Band gap: calculated and measured

monoclinic Cu2GeS3. Calculations give 0.46 eV with r²SCAN+rVV10, 0.72 eV with mBJ, 0.43 eV with r²SCAN, 0.95 eV with DD-r²SCANH with spin-orbit coupling, on the r²SCAN structure, 0.12 eV with optB86b-vdW, 0.20 eV with LDA, 1.24 eV with HSE and 1.88 eV with PBE0. Experiment gives 1.65 eV (powder, 295 K, quantum-efficiency edge) and 1.59 eV (exciton photoluminescence).

hexagonal perovskite CsCdCl3. Calculations give 4.00 eV with HSE and 3.28 eV with r²SCAN+rVV10. Experiment gives 4.75 eV (optical gap, optical absorption).

zinc-blende GaSb. Calculations give 0.00 eV with GGA-PBEsol, 1.37 eV with PBE0, 0.81 eV with mBJ, 1.00 eV with GW (G₀W₀@PBE), 0.00 eV with GGA-PBE, 0.39 eV with r²SCAN, 0.95 eV with GW (G₀W₀@HSE06) and 0.76 eV with HSE. In the lab it is 0.7 eV (cubic, 300 K), 0.67 eV (direct) and 0.68 eV (sphalerite, 298 K).

SrCo2Al9 (P6/mmm). Calculations give 0.00 eV with HSE, 0.00 eV with r²SCAN+rVV10, 0.00 eV with rMS-RPBEl, 0.00 eV with GGA-PBEsol, 0.00 eV with r²SCAN, 0.00 eV with LDA, 0.00 eV with TPSS and 0.00 eV with WC. Measurements give 0 eV (a metal, no gap).